PdAg2Sn in Fm-3m by SevenNet-l3i5 (machine-learned potential) => volume 18 Å³ per atom
Si3CGe2 in P3m1, trigonal, +1% (0001) biaxial strain by optB88-vdW (remark: doubtful) => density of states within about 0.2 eV of the Fermi level 0.102 states/eV per atom
Al2AgTi in P4/mmm, tetragonal by DFT (r2SCAN) (remark: without LO-TO splitting) => top optical phonon 342 cm⁻¹
Ga2SnLi2As in P3m1, trigonal by DFT-PBEsol => energy of formation -0.3 eV per atom
Ag3TlSe2 in C2/m, monoclinic by DFT (LDA) => calculated band gap 0.3 eV
TaSr3LiO6 in R-3c, rhombohedral by r²SCAN+D3(BJ) => energy of formation -3.1 eV per atom
AlSrGe in P-6m2, hexagonal by DFT (r2SCAN) => volume 25 Å³ per atom
MgZn2O3 in P63mc, +1% biaxial strain in the (10-10) plane by DFT-PBE => calculated band gap 1.3 eV [measured: MgZn2O3 (alloy, P63mc): band gap 3.99 eV (film, optical transmission)]
ordered In0.5GaAl0.5Se3 in R3, rhombohedral, +0.8% (0001) biaxial strain by DFT-PBE (remark: doubtful) => density of states within about 0.2 eV of the Fermi level 0.014 states/eV per atom
SnPbTl2IBr5 in Pmmm, orthorhombic by vdW-DF-C09 => hole mass (harmonic mean over directions) 0.065 m_e
Mg6Zn2AlN in P4/mmm by PET-OMat-S (machine-learned potential) => volume 22 Å³ per atom
Al4Ga2PAs5 in P3m1, trigonal, [0001]–[1-100] shear strain: +1.2% by SCAN => calculated smallest direct gap 1.381 eV
BaLiP in P-62m, hexagonal, +1.6% (0001) biaxial strain by PBE+D3(BJ) => energy relative to the unstrained cell 2.442 meV/atom, mean in-plane stress, positive in tension 0.973 GPa
TiFe2SrO6 in R32, rhombohedral by DFT-PBEsol (remark: not the ground state; doubtful) => spin polarisation near the Fermi level -54.65 %
bismuth oxytelluride in I4/mmm, tetragonal by DFT-PBEsol (remark: doubtful: it includes the strain energy of another functional's geometry) => energy of formation -1.0 eV per atom
LaCe2O3 in P-3m1, trigonal by SevenNet-0 (machine-learned potential) => shear modulus (Hill average) 54.04 GPa, Young's modulus (Hill average) 143.1 GPa, elastic constant C11 202.7 GPa, elastic constant C12 97.27 GPa, elastic constant C13 105.3 GPa, elastic constant C33 198.2 GPa
2H-gold by r²SCAN+D4 (remark: doubtful) => density of states within about 0.2 eV of the Fermi level 0.290 states/eV per atom
ordered Ta0.5Nb0.5N in P3m1, trigonal by DFT-PBEsol => lattice constant a 2.952 Å, lattice constant c 16.61 Å, density 12.00 g/cm³, mean distance to the nearest neighbour 2.192 Å, shortest distance from Ta to its first shell of neighbours 2.188 Å, longest distance from Ta to its first shell of neighbours 2.201 Å
ordered W0.25Mo0.75Ru3 in Pmm2, orthorhombic, uniaxial strain ε = -1% along [001] by DFT-PBEsol => longest distance from W to its first shell of neighbours 2.730 Å, mean transverse strain 0.278 %
Sn4Ge3C in P-43m, +2.4% uniaxial strain along [111] by DFT-PBE => calculated band gap 0.0 eV
Ge2SbGaTe5 in P3m1, trigonal, uniaxial strain ε = +2.4% along [0001] by rev-vdW-DF2 => lattice constant a 4.170 Å, lattice constant c 17.18 Å, density 6.259 g/cm³, mean distance to the nearest neighbour 2.925 Å, shortest distance from Sb to its first shell of neighbours 3.003 Å, longest distance from Sb to its first shell of neighbours 3.186 Å
ordered In0.5Ga0.25Al0.25Sb in Fmm2, orthorhombic by DFT (r2SCAN) => calculated smallest direct gap 0.268 eV
CdAgHf2 in P4mm, tetragonal, +3% (001) biaxial strain by PET-OMAD-S (machine-learned potential) (remark: without LO-TO splitting) => top optical phonon 156 cm⁻¹
ordered Ba0.5Sr0.5VO3 in P63/mmc, hexagonal by DFT (r2SCAN) => largest spin moment on one atom 0.720 μB
Al3Ga2N2As3 in Cm, monoclinic by MACE-MPA-0+D3(BJ) (machine-learned potential) (remark: doubtful: it relaxed to a cell whose proportions differ from the given one's by over 8%; without LO-TO splitting) => top optical phonon 552 cm⁻¹
cadmium(II) chloride in R-3m, rhombohedral by hybrid DFT (HSE06) => calculated smallest direct gap 4.773 eV [measured: band gap 6.4 eV (single crystal, near-normal-incidence reflectance)]
GeSi5C5Sn in R3, -1% biaxial strain in the (0001) plane by DFT-PBE => lowest optical phonon at the zone centre (negative if imaginary) 140.9 cm⁻¹, mean electronic relative permittivity 9.323, long-wavelength refractive index (mean over directions) 3.053, birefringence (extraordinary less ordinary index) 0.063
SiGe in Ama2, +2% uniaxial strain along [010] by MACE-MPA-0 (machine-learned potential) => energy relative to the unstrained cell 2.283 meV/atom, uniaxial stress, positive in tension 1.712 GPa
Al6Co2RhRu3 in Cmmm, orthorhombic, +1.6% (001) biaxial strain by DFT (r2SCAN) => volume 13 Å³ per atom
MoSiC2 in P3m1, trigonal, -1.5% (0001) biaxial strain by PET-OMat-S (machine-learned potential) => energy relative to the unstrained cell 6.268 meV/atom, mean in-plane stress, positive in tension -5.845 GPa
NiCo2Ru in P4/mmm, tetragonal by MACE-MPA-0 (machine-learned potential) => volume 12 Å³ per atom
Heusler TiRu2Al in Fm-3m by RPBE => volume 14 Å³ per atom